Simulation summary

Within LDA (VWN), orthorhombic Fe7Pt8Ni (Cmmm, #65) (8 GPa) is found to have a density of electronic states g(E) within roughly 0.4 eV on either side of the Fermi level of 0.975 states/eV per atom, a spin polarisation near the Fermi level of -21.82 % and a largest local spin magnetic moment μ_spin of 2.799 Bohr magnetons. rhombohedral BaMn4O8 (R-3m, #166) (keeping the CaMn4O8 lattice) was studied in WC, where its density of electronic states g(E) within roughly 0.4 eV on either side of the Fermi level equals 0.395 states/eV per atom, its spin polarisation near the Fermi level equals -99.78 % and its largest local spin magnetic moment μ_spin equals 2.352 Bohr magnetons. orthorhombic Mo2C (+3% (001) biaxial strain) was studied in DFT (PBEsol), where its density of electronic states g(E) within roughly 0.4 eV on either side of the Fermi level equals 0.607 states/eV per atom, its E_strained − E_unstrained equals 34.25 meV atom⁻¹ and its mean biaxial stress (tension positive) equals 14.75 GPa. Within optB86b-vdW, monoclinic HfZrRe2Si2 (Pm, #6) is found to have a density of electronic states g(E) within roughly 0.4 eV on either side of the Fermi level of 0.258 states/eV per atom and a total-energy difference E − E(ordered Amm2) of -0.303 meV atom⁻¹. monoclinic ordered Ta0.25Nb0.75O2 (C2/m, #12) ([100] axis strained uniaxially by -1%) was studied in revPBE, where its density of electronic states g(E) within roughly 0.4 eV on either side of the Fermi level equals 0.473 states/eV per atom. Within DFT (PBE), trigonal TaHf2Si3C6 (P3m1, #156) (keeping the TaTi2Si3C6 lattice) (remark: doubtful: the average over energy may be far from the value at the Fermi level itself, and can even change the other way) is found to have a density of electronic states g(E) within roughly 0.4 eV on either side of the Fermi level of 0.174 states/eV per atom. monoclinic SnSi5C3Ge3 (Cm, #8) was studied in DFT (PBEsol), where its density of electronic states g(E) within roughly 0.4 eV on either side of the Fermi level equals 0.240 states/eV per atom. Within DFT-LDA, orthorhombic ScB5As6 (Amm2, #38) is found to have a density of electronic states g(E) within roughly 0.4 eV on either side of the Fermi level of 0.345 states/eV per atom. Within WC, hexagonal HfMn6Sn6 (P6/mmm, #191) is found to have a density of electronic states g(E) within roughly 0.4 eV on either side of the Fermi level of 0.557 states/eV per atom, a spin polarisation near the Fermi level of -4.11 % and a largest local spin magnetic moment μ_spin of 2.345 Bohr magnetons. In the lab, it shows an ordered moment of 2.18 μB (powder, for Mn, 2 K, neutron diffraction). Within r2SCAN meta-GGA, tetragonal CrN (I4/mmm, #139) (-4.5% (001) biaxial strain) is found to have a density of electronic states g(E) within roughly 0.4 eV on either side of the Fermi level of 0.362 states/eV per atom and a largest local spin magnetic moment μ_spin of 2.470 Bohr magnetons. When unstrained CrN (phase not stated) is measured, the ordered moment is 2.4 μB (for Cr, 77 K). Within vdW-DF-C09, hexagonal WV2ReS8 (P-6m2, #187) is found to have a density of electronic states g(E) within roughly 0.4 eV on either side of the Fermi level of 0.564 states/eV per atom, a spin polarisation near the Fermi level of -4.27 % and a largest local spin magnetic moment μ_spin of 0.271 Bohr magnetons. orthorhombic TiTaAl4 (Imma, #74) was studied in DFT (PBE), where its density of electronic states g(E) within roughly 0.4 eV on either side of the Fermi level equals 0.479 states/eV per atom. orthorhombic Ir4CoCu4Al7 (Cmm2, #35) was studied in r2SCAN meta-GGA, where its density of electronic states g(E) within roughly 0.4 eV on either side of the Fermi level equals 0.229 states/eV per atom, its spin polarisation near the Fermi level equals -24.41 % and its largest local spin magnetic moment μ_spin equals 2.248 Bohr magnetons. Zr3Si4C3Ge4 (R3m) was studied in r2SCAN meta-GGA, where its density of electronic states g(E) within roughly 0.4 eV on either side of the Fermi level equals 0.402 states/eV per atom. Within r2SCAN meta-GGA, orthorhombic CoCrO4 (Cmcm, #63) is found to have a density of electronic states g(E) within roughly 0.4 eV on either side of the Fermi level of 0.451 states/eV per atom, a spin polarisation near the Fermi level of -5.96 % and a largest local spin magnetic moment μ_spin of 1.728 Bohr magnetons. Within DFT-LDA, CoNiSi4 (R-3m) (-2% biaxial strain in the (10-10) plane) is found to have a density of electronic states g(E) within roughly 0.4 eV on either side of the Fermi level of 0.204 states/eV per atom.